Calculated properties

| Formula | Symmetry | System | Method | Remark | Heat of formation [eV per atom] | measured |
|---|---|---|---|---|---|---|
| Ni₂Ge | No. 194 | - | DFT-PBE | - | -0.3 | Ni2Ge (Pnma): formation enthalpy = -110.1 kJ/mol, or -0.3804 eV/atom |
| Pb₂AlNbO₆ | No. 123 | - | DFT-PBE | doubtful: it includes the strain energy of another functional's geometry | -2.1 | - |
| La₄Fe₃Sb₈ | No. 115 | - | DFT-PBE | - | -0.6 | - |
| HfTi₃Si₂Ge₂ | No. 6 | - | DFT-PBEsol | - | -0.8 | - |
| PdPt₃S₃Te | No. 6 | - | MACE-MPA-0 (machine-learned potential) | - | -0.3 | - |
| PtCuAl4 | P4/mmm | - | MACE-MPA-0 (machine-learned potential) | - | -0.3 | - |
| ordered Cd₀.₂₅Zn₀.₇₅Se | No. 215 | - | DFT-PBEsol | - | -0.6 | - |
| anti-Ruddlesden-Popper Sr₄Sb₂O | No. 139 | - | DFT-PBEsol | - | -1.6 | - |
| NaLiTaNbO₆ | No. 146 | - | DFT-PBE | - | -2.6 | - |
| β-Si₃N₄ | - | - | DFT-PBEsol | - | -1.3 | formation enthalpy = -828 kJ/mol (powder, 298.15 K, fluorine combustion calorimetry) |
| CoNiIn | P3m1 | - | DFT-PBEsol | - | 0.1 | - |
| KMnSe2 | R3m | - | PET-OMat-S (machine-learned potential) | not the ground state | -0.7 | - |
| 6H-SiC | P63mc | started as P63mc (form 2) | DFT (LDA) | doubtful: it includes the strain energy of another functional's geometry | -0.3 | formation enthalpy = -65.2 kJ/mol (6H, 298 K) |
| Ti3MoN2 | Imm2 | - | DFT-r2SCAN | doubtful: it includes the strain energy of another functional's geometry | -1.2 | - |
| Co₇Fe₃ | No. 156 | - | DFT-PBE | - | 0.1 | - |
| CdZn2Se3 | P3m1 | P3m1 order with 33% unlike pairs | MACE-MPA-0+D3(BJ) (machine-learned potential) | - | -0.6 | - |
| V₂WNb₂C₅ | No. 166 | - | DFT-PBE | doubtful: it includes the strain energy of another functional's geometry | -0.4 | - |
| ordered Ta₀.₅Nb₀.₅N | No. 164 | - | PET-OMat-S (machine-learned potential) | - | -1.0 | - |
| LaB₁₂Ge | No. 123 | - | DFT-PBEsol | - | -0.1 | - |
| CoNi₂Si₆ | No. 63 | - | DFT (LDA) | - | -0.6 | - |
| ordered In₀.₂₅Ga₀.₇₅Sb | No. 156 | - | MACE-MPA-0 (machine-learned potential) | - | -0.1 | - |
| NbCo6Ge3Si3 | P6mm | - | MACE-MPA-0 (machine-learned potential) | - | -0.3 | - |
| La₂GaAlO₆ | No. 148 | - | DFT (LDA) | - | -3.4 | - |
| LaNbO₄ | No. 115 | - | DFT-r2SCAN | doubtful: it includes the strain energy of another functional's geometry | -3.1 | - |